chalcostibite copper antimony disulfide by PBEsol, harmonic, on the crystal relaxed again in that → highest phonon at Γ with LO-TO splitting 343 cm⁻¹
C15 CsBi2 by LAK → volume 41.9 Å³/atom
ZrPt (space group Cmcm) by HSEsol → volume 18.6 Å³/atom [measured: ZrPt (Pm-3m): volume 18.13 Å³/atom (diffraction)]
Cu2MnAl Heusler alloy (space group Fm-3m) by DFT-PBEsol → volume 12.5 Å³/atom [measured: volume 13.17 Å³/atom (diffraction)]
1T-chromium ditelluride (space group P-3m1) by r2SCAN, corrected for spin-orbit coupling → formation energy -0.36 eV/atom
gamma′-Fe4N (space group Pm-3m) by HSEsol → spin moment of Fe 3.21 μB [measured: ordered moment 3 μB (for Fe, corner site)]
B20 manganese monosilicide by vdW-DF3-opt2 → formation energy -0.47 eV/atom [measured: formation enthalpy -58.62 kJ/mol, or -0.30375 eV/atom]
HfAg intermetallic (space group P4/nmm) by SCAN → lattice constant a 3.396 Å, lattice constant c 6.538 Å
double perovskite Ca2InNbO6 by HSEsol → computed least direct gap 5.43 eV
Mn3Sn intermetallic (space group P63/mmc) by OFR2 (remark: in its own antiferromagnetic order) → magnetic moment 0.00 μB/atom
orthorhombic europium(III) fluoride by BEEF-vdW → volume 14.4 Å³/atom [measured: volume 12.74 Å³/atom (diffraction)]
lithium fluoride (space group Fm-3m) by DFT-PBEsol → volume 8.0 Å³/atom [measured: volume 8.17 Å³/atom (diffraction)]
rubidium indium sulfide (RbInS2) (space group C2/c), geometry: r2SCAN-rVV10 by PBE0 → computed band gap 3.96 eV
vacancy-ordered double perovskite Rb2SnBr6 (space group Fm-3m) by r2SCANh → formation energy -1.42 eV/atom
thallium arsenic selenide (space group R3m) by rev-vdW-DF2 → volume 29.3 Å³/atom [measured: volume 28.50 Å³/atom (diffraction)]
LiTi2O4 spinel by optB88-vdW → formation energy -3.13 eV/atom
alpha-dysprosium(III) sulfide by DFT-HSE06 → formation energy -2.30 eV/atom
omega-tungsten diboride by r2SCAN+D4 → lattice constant a 3.002 Å, lattice constant c 13.935 Å [measured: a = 2.983, c = 13.879 Å (hexagonal)]
potassium copper niobium sulfide (K2CuNbS4) (space group Fddd) by r2SCAN0 → computed least direct gap 4.13 eV
fcc Ir (space group Fm-3m) by SCAN → longitudinal speed of sound 5.75 km/s, transverse speed of sound 3.37 km/s, Debye temperature 463 K [measured: longitudinal speed of sound 5.444 km/s (298 K, quasi-isotropic), transverse speed of sound 3050 m/s (fcc), Debye temperature 425 K (A1)]
gillespite (BaFeSi4O10) by DFT (LDA) → formation energy -2.89 eV/atom
1T-iron(II) iodide by BEEF-vdW → computed least direct gap 0.46 eV
CoSb2O6 (space group P42/mnm) by PBE0 → lattice constant a 4.665 Å, lattice constant c 9.283 Å [measured: a = 4.654, c = 9.28 Å (trirutile)]
hcp Tm (space group P63/mmc) by vdW-DF2 → longitudinal speed of sound 3.06 km/s, transverse speed of sound 1.78 km/s, Debye temperature 186 K [measured: longitudinal speed of sound 3.009 km/s (293 K), transverse speed of sound 1.77 km/s, Debye temperature 200 K]
Sm2Mn3Sb4S12 (space group C2/m) by revPBE → volume 23.1 Å³/atom [measured: volume 22.05 Å³/atom (293 K, diffraction)]
Be4B (space group P4/nmm) by DFT-HSE06 → volume 7.8 Å³/atom [measured: volume 8.00 Å³/atom (diffraction)]
rubidium copper vanadium sulfide (Rb2CuVS4) (space group Fddd) by r2SCAN0 → computed band gap 3.27 eV
delafossite palladium cobaltate (space group R-3m) by HSE06+D3 → bulk modulus 247 GPa [measured: bulk modulus 224 GPa (3-layer polytype, powder, high-pressure XRD to 10 GPa)]
potassium lead chloride (space group P21/c) by PBE0 (remark: it relaxed far from the starting structure) → computed least direct gap 5.48 eV [measured: band gap 4.79 eV (monoclinic)]
Ba2B10O17 (space group P-1) by B3LYP (remark: it relaxed far from the starting structure) → computed least direct gap 7.69 eV
L12 Cu3Au (space group Pm-3m) by DFT-r2SCAN → cohesive energy 3.81 eV per atom
rubidium silver vanadium sulfide (Rb2AgVS4) (space group Fddd) by B3LYP → computed least direct gap 2.90 eV